DFT results

formula, space group, case, lab value, theory, remark, result
TiMnO3, R3c, at 10 GPa, "TiMnO3 (R3c) at ambient pressure: ordered moment = 3.9 μB (for Mn, 2 K, neutron diffraction)", LDA+U, -, largest spin moment on one atom 4.014 μB
Ca₂MnO₃Br, "P4/nmm, no. 129", -, -, LDA, not the ground state, density of states within about 0.4 eV of the Fermi level 0.169 states/eV per atom; spin polarisation near the Fermi level 95.86 %; largest spin moment on one atom 3.697 μB
BaMnS₂O₈, "R3̄, no. 148", -, -, HSE06, -, largest spin moment on one atom 4.637 μB
potassium barium arsenide KBaAs, "F4̄3m, no. 216", -, -, LDA, -, shear modulus (Hill average) 11.83 GPa; Young's modulus (Hill average) 30.96 GPa; elastic constant C11 47.85 GPa; elastic constant C12 16.39 GPa; elastic constant C44 9.77 GPa
Pb7Si4C3, R3m, -, -, PET-OMat-S (machine-learned potential), -, volume 24.9 Å³/atom
Lu₄Sb₂BiAs, "R3̄m, no. 166", "R3̄m ordering, 20% unlike pairs", -, PBEsol, -, volume 26.1 Å³/atom
GeIn₂Te₄, "I4̄m2, no. 119", -, -, PET-OMAD-S (machine-learned potential), -, volume 29.5 Å³/atom
C₁₀H₁₀Br₂N₂, "P1̄, no. 2", 4 GPa, -, r2SCAN+D3(BJ), doubtful: the cell isn't fully relaxed, volume 9.5 Å³/atom